First-principles data

CaS4Y2 in No. 62
functional: r²SCAN+rVV10
theoretical VBM–CBM gap: 1.9 eV

Cu3O19Ta7 in No. 176
functional: HSE06
theoretical VBM–CBM gap: 2.5 eV

MgO6Sn2Zn in No. 146
functional: HSE06
theoretical VBM–CBM gap: 3.6 eV

Be31CoO32 in Fmm2
functional: HSE06
theoretical VBM–CBM gap: 5.4 eV

Cu2SiTeSe2 in Imm2
functional: HSE06
theoretical VBM–CBM gap: 0.9 eV

O5TaV in No. 85
functional: HSE06
theoretical VBM–CBM gap: 3.3 eV

La7O30Ta3W4 in No. 146
functional: HSE06
theoretical VBM–CBM gap: 5.0 eV

Sr2CaWO6 in P21/c
functional: r2SCAN
theoretical VBM–CBM gap: 3.6 eV
experimental value: optical gap = 3.6 eV (at room temperature, from the onset of optical absorption)